sodium titanium nitride NaTi<sub>2</sub>N<sub>3</sub> (space group Cmc2<sub>1</sub>) by r2SCAN → shear elastic modulus 49 GPa, Young's modulus E 128 GPa
titanium oxide TiO<sub>2</sub> (space group Pbcn) by r2SCAN → shear elastic modulus 110 GPa, Young's modulus E 280 GPa; vs experiment: TiO2 (P42/mnm): shear modulus = 111.6 GPa (Hill average of measured elastic constants); TiO2 (phase not stated): Young's modulus = 283 GPa (298 K, isotropic average from single-crystal elastic constants)
chromium gallium boride Cr<sub>4</sub>GaB<sub>4</sub> (space group Pmmm) by r2SCAN → shear elastic modulus 137 GPa, Young's modulus E 330 GPa
lithium actinium arsenide Li<sub>3</sub>AcAs<sub>2</sub> (space group P-3m1) by r2SCAN → shear elastic modulus 39 GPa, Young's modulus E 93 GPa
β-CaB<sub>4</sub>O<sub>7</sub> by r2SCAN → shear elastic modulus 124 GPa, Young's modulus E 289 GPa
vanadium oxide V<sub>2</sub>O<sub>5</sub> (space group Imm2) by r2SCAN+U → shear elastic modulus 36 GPa, Young's modulus E 90 GPa
tungsten oxide WO<sub>3</sub> (space group P6) by r2SCAN → shear elastic modulus 48 GPa, Young's modulus E 129 GPa
intermetallic Ni<sub>3</sub>CuGa<sub>3</sub>Al (space group R3) by r2SCAN → shear elastic modulus 69 GPa, Young's modulus E 182 GPa